{"formula": "zirconium titanium niobium nitride Zr2Ti3NbN6", "sg": "#6", "case": "neutral antisite Zr on the Ti sublattice (site 1 of 3), 24-atom host supercell", "xc": "HSE06", "D(E) averaged from about 0.4 eV below to about 0.4 eV above E_F [states/eV per atom]": 0.300}
{"formula": "Y-Nb-Al compound YNb2Al4", "sg": "#139", "case": "W substituting for Nb, site fraction 1/8", "xc": "PBEsol", "D(E) averaged from about 0.4 eV below to about 0.4 eV above E_F [states/eV per atom]": 0.542}
{"formula": "Mg-Au-Sn compound Mg2Au4Sn", "sg": "#12", "case": "neutral antisite Mg on the Sn sublattice, 42-atom host supercell", "xc": "SOGGA", "D(E) averaged from about 0.4 eV below to about 0.4 eV above E_F [states/eV per atom]": 0.308}
{"formula": "Pt-Cu compound Pt7Cu2", "sg": "#162", "xc": "LDA", "D(E) averaged from about 0.4 eV below to about 0.4 eV above E_F [states/eV per atom]": 1.119}
{"formula": "yttrium copper selenide Y8CuSe7", "sg": "#139", "case": "P substituting for Se (site 2 of 2), site fraction 1/14", "xc": "r²SCAN+SOC", "D(E) averaged from about 0.4 eV below to about 0.4 eV above E_F [states/eV per atom]": 0.418}
{"formula": "Sc-Hf-Ti compound ScHfTi6", "sg": "#38", "xc": "PBEsol", "D(E) averaged from about 0.4 eV below to about 0.4 eV above E_F [states/eV per atom]": 1.152}
{"formula": "Ir-Rh-Zn-Al compound IrRhZnAl", "sg": "#216", "case": "Ag substituting for Rh, site fraction 1/8", "xc": "r2SCAN", "D(E) averaged from about 0.4 eV below to about 0.4 eV above E_F [states/eV per atom]": 0.247}
{"formula": "Ti2Mo", "sg": "I4/mmm", "case": "Zr substituting for Ti, 1 in 18", "xc": "r2SCAN", "D(E) averaged from about 0.4 eV below to about 0.4 eV above E_F [states/eV per atom]": 1.349}
{"formula": "Hf-Zn-Ga compound Hf2Zn3Ga", "sg": "#69", "case": "Al substituting for Zn (site 2 of 2), site fraction 1/18", "xc": "PBEsol", "D(E) averaged from about 0.4 eV below to about 0.4 eV above E_F [states/eV per atom]": 0.416}
{"formula": "cesium rubidium iron hydride CsRbFeH4", "sg": "#119", "xc": "r²SCAN+rVV10", "D(E) averaged from about 0.4 eV below to about 0.4 eV above E_F [states/eV per atom]": 0.628, "spin polarization ratio near the Fermi energy [%]": -90.82, "highest spin magnetic moment among all atomic sites [μB]": 2.189}
{"formula": "tantalum tungsten tin sulfide TaW2SnS8", "sg": "#44", "case": "neutral interstitial Li, 24-atom host supercell", "xc": "LDA", "remark": "doubtful: the cells may differ in a second way, such as a distortion that only some of them made, so their differences needn't come from the stated change", "D(E) averaged from about 0.4 eV below to about 0.4 eV above E_F [states/eV per atom]": 0.222}
{"formula": "indium gallium antimonide InGaSb2", "sg": "#21", "case": "neutral vacant Ga site (site 1 of 2), 36-atom host supercell", "xc": "MS-PBEl", "D(E) averaged from about 0.4 eV below to about 0.4 eV above E_F [states/eV per atom]": 0.434}
{"formula": "MgRh2", "sg": "Fd-3m", "xc": "optB88-vdW", "D(E) averaged from about 0.4 eV below to about 0.4 eV above E_F [states/eV per atom]": 1.055}
{"formula": "Ba8Bi5Se", "sg": "I-4", "case": "neutral Bi vacancy (site 1 of 2), 28-atom cell", "xc": "HSE12s", "D(E) averaged from about 0.4 eV below to about 0.4 eV above E_F [states/eV per atom]": 0.103}
{"formula": "Y-Pd-Al compound YPd2Al", "sg": "#194", "case": "Si substituting for Al, site fraction 1/8", "xc": "HSE06", "D(E) averaged from about 0.4 eV below to about 0.4 eV above E_F [states/eV per atom]": 0.454}
{"formula": "UGeTe", "sg": "#139", "xc": "PBEsol", "D(E) averaged from about 0.4 eV below to about 0.4 eV above E_F [states/eV per atom]": 2.103, "spin polarization ratio near the Fermi energy [%]": 73.85, "highest spin magnetic moment among all atomic sites [μB]": 1.664, "experimental value": "ordered moment = 1.5 μB (for U, 4 K, neutron powder diffraction)"}
{"formula": "Ti-W-Mo-Al compound TiWMoAl9", "sg": "#42", "case": "Zn substituting for Al (next to 8 Al, 1 Mo, 1 Ti and 2 W), site fraction 1/27", "xc": "rev-vdW-DF2", "D(E) averaged from about 0.4 eV below to about 0.4 eV above E_F [states/eV per atom]": 0.320}
{"formula": "Pt4S4Se3Te", "sg": "#6", "case": "neutral vacant S site (site 3 of 4), 24-atom host supercell", "xc": "r²SCAN+D3(BJ)-ATM", "D(E) averaged from about 0.4 eV below to about 0.4 eV above E_F [states/eV per atom]": 0.267}
{"formula": "zirconium rhodium platinum silicide Zr2RhPt3Si4", "sg": "#115", "case": "neutral vacant Rh site, 40-atom host supercell", "xc": "MS-B86bl", "D(E) averaged from about 0.4 eV below to about 0.4 eV above E_F [states/eV per atom]": 0.282}
{"formula": "Pd2AgSn", "sg": "P4/mmm", "xc": "r2SCAN", "remark": "doubtful: it relaxed to a cell whose proportions differ from the given one's by over 8%", "D(E) averaged from about 0.4 eV below to about 0.4 eV above E_F [states/eV per atom]": 0.426}
{"formula": "CaAg3Ga2", "sg": "P6/mmm", "case": "Al substituting for Ga, 1 in 12", "xc": "HSE06", "D(E) averaged from about 0.4 eV below to about 0.4 eV above E_F [states/eV per atom]": 0.324}
{"formula": "Ca-Mg-Ga compound Ca6MgGa", "sg": "#12", "xc": "PBEsol+D3(BJ)", "D(E) averaged from about 0.4 eV below to about 0.4 eV above E_F [states/eV per atom]": 0.888}
{"formula": "barium gold tin antimonide Ba2Au3SnSb4", "sg": "#21", "xc": "r2SCAN", "D(E) averaged from about 0.4 eV below to about 0.4 eV above E_F [states/eV per atom]": 0.316}
{"formula": "Ru-Co-Ni-Al compound RuCo2Ni3Al6", "sg": "#10", "case": "In substituting for Al (site 2 of 3), 16.7% In-doped", "xc": "HISS", "D(E) averaged from about 0.4 eV below to about 0.4 eV above E_F [states/eV per atom]": 0.227, "spin polarization ratio near the Fermi energy [%]": 3.97, "total magnetic moment per cell [μB]": 2.701, "highest spin magnetic moment among all atomic sites [μB]": 1.545}